Computed values

With DFT-r2SCAN, we obtain for TaV5W6 (space group Immm, no. 71) an electronic density of states N(EF) with SO coupling of 0.83 per eV per atom and an E_coh with spin-orbit coupling of 6.40 eV atom⁻¹. With DFT-r2SCAN, we obtain for LiCu5F12 (space group Cmmm, no. 65) a DOS at EF of 0.29 per eV per atom. With DFT-r2SCAN, we obtain for Ca3Ni8Pd (space group R-3m, no. 166) a second-order elastic constant C11 of 182 GPa, a second-order elastic constant C12 of 86.9 GPa, a second-order elastic constant C13 of 75.3 GPa, a second-order elastic constant C33 of 193 GPa, a second-order elastic constant C44 of 54.6 GPa and a second-order elastic constant C14 of 11.2 GPa. With r²SCAN+U shifted to the HSE06 gap, we obtain for CoMn(PO4)2 (space group P1) a n(589 nm) at 35° from c of 2.09, an index of refraction at 34° to the a-axis for a wavelength of 589 nm of 2.19 and a RI at 589 nm (⊥ ac plane) of 2.21. When CaTiO3 (Pnma) is measured, the volume is 11.18 Å³/atom (298 K, diffraction). Calculations on calcium titanate (space group R-3c, no. 167) with DFT-r2SCAN yield a volume of 11 Å³/atom. Calculations on Rb5NaBi2 (space group P6_3/mmc, no. 194) with r²SCAN+rVV10 yield an average atomic basin volume of rubidium from Bader analysis of 38.0 Å^3, an average atomic basin volume of sodium from Bader analysis of 16.0 Å^3 and an average atomic basin volume of bismuth from Bader analysis of 91.8 Å^3. With DFT-r2SCAN, we obtain for BaPdAg2In (space group Imm2) (remark: metallic, and in good metals electrons carry most of the heat) a K/μ of 4.19, a compressional wave velocity of 3.08 km s⁻¹, a transverse sound velocity of 1.31 km s⁻¹, an average speed of sound of 1.48 km s⁻¹, a Debye temperature of 151 K and a κL,min of 0.37 W/m·K. With DFT-r2SCAN, we obtain for Ca2Ir2InAl3 (space group Cm, no. 8) an Im ε_inter at ħω = 0.5 eV of 53, an Im ε_inter at ħω = 0.75 eV of 29, an Im ε_inter at ħω = 1 eV of 27, an Im ε_inter at ħω = 1.25 eV of 21, an Im ε_inter at ħω = 1.5 eV of 19 and an Im ε_inter at ħω = 2 eV of 9.7. Calculations on Y5Bi4S (space group I4/m) with r²SCAN+rVV10 yield a formation enthalpy of -1.3 eV atom⁻¹. Calculations on ZrPd9Al2 (space group P4/mmm, no. 123) with DFT-r2SCAN yield an ε1 at 633 nm of 7.3 and an imaginary part of the dielectric constant at a wavelength of 633 nm of 33. With DFT-r2SCAN, we obtain for Ti2Zn2In (space group Cmmm, no. 65) an Im ε_inter at ħω = 0.5 eV of 63, an Im ε_inter at ħω = 0.75 eV of 52, an Im ε_inter at ħω = 1 eV of 39, an Im ε_inter at ħω = 1.25 eV of 28, an Im ε_inter at ħω = 1.5 eV of 25 and an Im ε_inter at ħω = 2 eV of 18. With DFT-r2SCAN, we obtain for LaYCuZn (space group P4mm) a mean net atomic charge of La from Bader analysis of 1.13 e, a mean net atomic charge of Y from Bader analysis of 1.50 e, a mean net atomic charge of Cu from Bader analysis of -1.38 e and a mean net atomic charge of Zn from Bader analysis of -1.25 e.